Computed values

Calculations on F2 Fe1 O2 Sr2 [I4/mmm, no. 139] (uniaxial strain ∥ [110]: -1.2%) with optB88-vdW yield a magnetic moment per atom of 0.5 Bohr magnetons per atom. With LDA, we obtain for Al3 Mn5 [Im-3m, no. 229] a magnetic moment per atom of 1.8 Bohr magnetons per atom. With PBEsol, we obtain for Al3 In2 Ti3 [Amm2, no. 38] (using the Mg3Ti3In2 cell parameters) a magnetic moment per atom of 0.1 Bohr magnetons per atom. With TPSS, we obtain for Fe2AlB2 MAB phase a magnetic moment per atom of 0.6 Bohr magnetons per atom. As measured, Fe2AlB2 (Cmmm) has a net moment of 0.48 μB/atom (at 2 K, by magnetometry, on a single crystal). Calculations on Mg1 O3 V1 [Cmcm, no. 63] (uniaxial strain ∥ [001]: -1%) with r²SCAN+SOC yield a magnetic moment per atom of 0.2 Bohr magnetons per atom. With HSE06, we obtain for PbCoCu2O4 [P4/mmm] (remark: doubtful: the cells may be in different spin or electronic states, so their differences needn't come from the stated change) a magnetic moment per atom of 0.3 Bohr magnetons per atom. With BLYP, we obtain for MnVCo6Si4 [C2/m] a magnetic moment per atom of 0.8 Bohr magnetons per atom. With BEEF-vdW, we obtain for hcp nickel a magnetic moment per atom of 0.6 Bohr magnetons per atom. As measured, Ni (fcc) has a saturation moment per atom of 0.62 μB (total moment, extrapolated to 0 K, spontaneous magnetisation).